Calculated properties

Task: estimate the PBEsol result for AuCuZn2 (Pmmn) (biaxially strained by -1.6% in the (001) plane).
Answer: volume 13.8 Å³/atom
Measurements on unstrained AuCuZn2 (Fm-3m) find a volume of 14.38 Å³/atom (diffraction).

Task: estimate the r2SCAN result for Nb4MnRu (Pmmn).
Answer: volume 16.0 Å³/atom

Q: What does r2SCAN give for A15 Nb3Ge (Pm-3n) (-1.5% biaxial strain in the (111) plane)?
A: The volume is 16.8 Å³/atom.
In the lab, unstrained Nb3Ge (Pm-3n) shows a volume of 17.25 Å³/atom (diffraction).

Q: What does WC give for Ba3ZnSe4 (R-3c) (under uniaxial strain of +1.6% in the [0001] direction)?
A: The volume is 31.8 Å³/atom.

Q: What does HSE06+D3(BJ) give for C2As2O6S2 (C2/c) (at 6 GPa)?
A: The volume is 12.9 Å³/atom.

Task: estimate the MACE-MPA-0 (machine-learned potential) result for MgPt5Pd2 (I4/mmm).
Answer: volume 15.4 Å³/atom

Task: estimate the vdW-DF2 result for GaIn4As2Sb3 (I-4m2) (+3% uniaxial strain along [100]).
Answer: volume 36.1 Å³/atom

Task: estimate the r2SCAN+D3(BJ)-ATM result for C5H8Cl8V2O5 (P21/c).
Answer: volume 15.1 Å³/atom

Task: estimate the rigid-ion Morse (force field) result for rutile SnO2 (P42/mnm) (+3% biaxial strain in the (100) plane).
Answer: volume 12.3 Å³/atom
Measurements on unstrained SnO2 (P42/mnm) find a volume of 11.92 Å³/atom (diffraction).

Q: What does LDA give for 1T-VS2 (P-3m1) (at 1.5 GPa)?
A: The volume is 15.2 Å³/atom.

Q: What does SevenNet-l3i5+D3(BJ) (machine-learned potential) give for Sc2SSe2 (R3m)?
A: The volume is 22.6 Å³/atom.

Q: What does MEAM (force field) give for MoPt3 (Pm-3m) (+0.75% biaxial strain in the (001) plane)?
A: The volume is 14.9 Å³/atom.

Q: What does rev-vdW-DF2 give for Pt3ZrTeSe7 (P3m1) (under uniaxial strain of +3% in the [11-20] direction)?
A: The volume is 22.7 Å³/atom.

Task: estimate the PET-OMAD-S (machine-learned potential) result for TiMo2Si2C5 (P3m1).
Answer: volume 11.7 Å³/atom

Task: estimate the MACE-MPA-0 (machine-learned potential) result for Mg2CuInSe4 (P1) (Cm configuration, 46% heteroatomic pairs).
Answer: volume 26.2 Å³/atom

Task: estimate the MACE-MPA-0 (machine-learned potential) result for Y4Sb3S (Pmm2).
Answer: volume 29.0 Å³/atom